Calculated properties

compound  space group  system  experiment  functional  remark  result
Al4PSb3  R3m, rhombohedral  -  -  DFT (PBEsol)  doubtful: the gap is so narrow that the bands may be inverted  hole mass (harmonic mean over directions) 0.196 m_e
Ba2ZnN2  I4/mmm, tetragonal  -  -  PBE+SOC  -  hole mass (harmonic mean over directions) 0.646 m_e
NaCl-type calcium sulfide  -  +1% uniaxial strain along [001]  -  PBEsol+D3  -  hole mass (harmonic mean over directions) 0.459 m_e
beta-cristobalite silica  I-42d, tetragonal  -1% uniaxial strain along [001]  -  r2SCAN meta-GGA  -  hole mass (harmonic mean over directions) 3.148 m_e
2H-aluminum nitride  -  +4.5% biaxial strain in the (0001) plane, other dimensions held  -  DFT (PBE)  -  hole mass (harmonic mean over directions) 0.604 m_e; energy relative to the unstrained cell 60.41 meV/atom; mean in-plane stress, positive in tension 18.48 GPa
zinc-blende SiGe  F-43m  -0.5% biaxial strain in the (001) plane  -  DFT (PBEsol)  -  hole mass (harmonic mean over directions) 0.149 m_e; shear modulus (Hill average) 57.67 GPa; Young's modulus (Hill average) 140.6 GPa; energy relative to the unstrained cell 0.518 meV/atom; mean in-plane stress, positive in tension -0.736 GPa
MgCN2  R-3m  -  -  GLLB-SC  -  hole mass (harmonic mean over directions) 1.536 m_e
indium(I) bromide  Cmcm, orthorhombic  on the lattice of InI  -  MS2  -  hole mass (harmonic mean over directions) 0.374 m_e
beta-H2CdO2  -  -2.4% biaxial strain in the (0001) plane, other dimensions held  -  DFT-LDA  -  hole mass (harmonic mean over directions) 0.990 m_e; energy relative to the unstrained cell 7.812 meV/atom; mean in-plane stress, positive in tension -5.329 GPa
sodium indate  R-3m, rhombohedral  -  -  DFT (PBEsol)  doubtful  hole mass (harmonic mean over directions) 1.796 m_e
cubic rubidium selenide  -  -  -  revTPSS  doubtful  hole mass (harmonic mean over directions) 2.718 m_e
defect chalcopyrite CdGa2S4  I-4  at 3 GPa  CdGa2S4 (I-4) at ambient pressure: hole mass 0.59 m_e (single crystal, 10 K, analysis of measured exciton spectra)  DFT (PBEsol)  -  hole mass (harmonic mean over directions) 0.407 m_e; shear modulus (Hill average) 24.53 GPa; Young's modulus (Hill average) 63.94 GPa; elastic constant C11 74.20 GPa; elastic constant C12 37.77 GPa
K3IO  Pm-3m, cubic  -  -  DFT (PBEsol)  -  hole mass (harmonic mean over directions) 1.199 m_e
zinc-blende ZnS  F-43m, cubic  at 9 GPa  ZnS (F-43m) at ambient pressure: Young's modulus 74.5 GPa (Cleartran grade); ZnS (cubic, F-43m) at ambient pressure: C11 104.6 GPa (293 K), C12 65 GPa (single crystal); ZnS (sphalerite, F-43m) at ambient pressure: shear modulus 32.3 GPa (isotropic polycrystalline average); ZnS (zincblende, F-43m) at ambient pressure: hole mass 0.59 m_e (300 K)  DFT (PBEsol)  -  hole mass (harmonic mean over directions) 0.362 m_e; shear modulus (Hill average) 32.10 GPa; Young's modulus (Hill average) 88.29 GPa; elastic constant C11 142.2 GPa; elastic constant C12 105.8 GPa
Al2PAs  P-4m2, tetragonal  +2% biaxial strain in the (001) plane  -  DFT (PBE)  -  hole mass (harmonic mean over directions) 0.268 m_e; energy relative to the unstrained cell 6.328 meV/atom; mean in-plane stress, positive in tension 2.235 GPa
B3P2N  Imm2, orthorhombic  -  -  DFT (PBE)  -  hole mass (harmonic mean over directions) 0.290 m_e; shear modulus (Hill average) 183.4 GPa; Young's modulus (Hill average) 420.5 GPa; highest zone-centre vibration of the computed cell 946.7 cm⁻¹; energy of mixing from BP and BN in the F-43m structure 328.6 meV/atom; Poisson's ratio (Hill average) 0.146
alpha-lithium oxide  -  -1% biaxial strain in the (001) plane  -  mBJ  -  hole mass (harmonic mean over directions) 1.671 m_e
sphalerite-type cadmium selenide  -  +1.6% biaxial strain in the (111) plane  unstrained CdSe (P63mc): hole mass 0.6 m_e  DFT-LDA  -  hole mass (harmonic mean over directions) 0.146 m_e; energy relative to the unstrained cell 3.909 meV/atom; mean in-plane stress, positive in tension 1.407 GPa
zinc-blende GaP  F-43m  -  hole mass 0.6 m_e (cubic)  r2SCAN meta-GGA  -  hole mass (harmonic mean over directions) 0.225 m_e
GaAlSb2  P-4m2  -  -  DFT (PBEsol)  -  hole mass (harmonic mean over directions) 0.092 m_e
Li3Sb  Fm-3m  +1.6% biaxial strain in the (001) plane  -  r2SCAN meta-GGA  -  hole mass (harmonic mean over directions) 0.297 m_e; energy relative to the unstrained cell 1.511 meV/atom; mean in-plane stress, positive in tension 0.771 GPa
sodium telluride  Fm-3m, cubic  -1.6% biaxial strain in the (001) plane  -  GLLB-SC  -  hole mass (harmonic mean over directions) 0.836 m_e
Al3PSb2  I-4m2  -  -  DFT (PBEsol)  -  hole mass (harmonic mean over directions) 0.209 m_e
magnesium metagermanate ilmenite  -  at 12 GPa  -  BLYP  -  hole mass (harmonic mean over directions) 2.002 m_e